compound	symmetry	measured	method	volume [Å³/atom]
CuK₄RbSb₂	R3̄m	-	SevenNet-l3i5 (machine-learned potential)	37.7
TaW5	C2/m	-	EAM (force field)	16.1
cabriite (CuPd₂Sn)	-	-	DFT (PBEsol)	15.1
As₃Fe₂Ti₄	Amm2	-	PET-OMat-S (machine-learned potential)	14.6
Fe₈Sn	I4/mmm	-	DFT (PBEsol)	11.2
Cl₂HfSTe	Cm	-	rev-vdW-DF2	25.2
Au₅CaGe₂	Immm	-	DFT (r2SCAN)	20.0
GaMgSc	Pnma	-	DFT (PBEsol)	19.6
ordered ScHf₀.₅Zr₀.₅Rh₆	I4/mmm	-	DFT (PBEsol)	14.8
RuZr	Cmcm	RuZr (Pm-3m): volume = 17.21 Å³/atom (diffraction)	PET-OMAD-S (machine-learned potential)	17.1
In₄MgMnS₅Se₃	Cm	-	DFT (PBEsol)	23.1
HfZrIr2Ni2	Pm	-	DFT (r2SCAN)	15.7